Simulation summary

At the GGA-PBEsol level, Ag<sub>5</sub>IO<sub>6</sub> (No. 167) shows a length of lattice vector a of 5.829 angstrom and a c-axis lattice parameter of 32.56 angstrom. When it is measured, a = 5.937, c = 32.147 Å (diffraction).

At the GGA-PBEsol level, a (100) slab of GaIn<sub>4</sub>P<sub>5</sub> (No. 44) (t<sub>film</sub> = 4.1 Å) shows a surface formation energy of 0.58 J/m2.

At the GGA-PBE level, MoO<sub>9</sub>W<sub>2</sub> (No. 164) shows an ω<sub>max</sub>(Γ) of the simulation cell of 1016 cm-1.

At the PET-OMat-S (machine-learned potential) level, the (100) surface of Re2SiGe (P21) (9.7 Å film) shows a surface formation energy of 1.75 J/m2.

At the r²SCAN level, a (001) film of NbB (about 8 Å thick, with Ta for the outermost Nb) shows a density of states within about 0.2 eV of the Fermi energy of 0.247 states/eV per atom.

According to r²SCAN, Al<sub>3</sub>CrO<sub>6</sub> (No. 146) has a largest local magnetic moment (spin contribution) of 2.866 Bohr magnetons.

At the PBE+D2 level, a sheet of alpha-BrNZr (1 ML) shows a calculated E<sub>gap</sub> of 1.85 eV.

According to GGA-PBEsol, a (0001) film of Hg<sub>3</sub>Li (around 7 angstroms thick, outermost mercury swapped out for zinc) has a mean distance to the closest neighbouring atom of 2.773 angstrom, a height difference Δz between the highest and lowest atoms of 4.510 angstrom and a substituent–host nearest-neighbor distance in the film of 2.729 angstrom.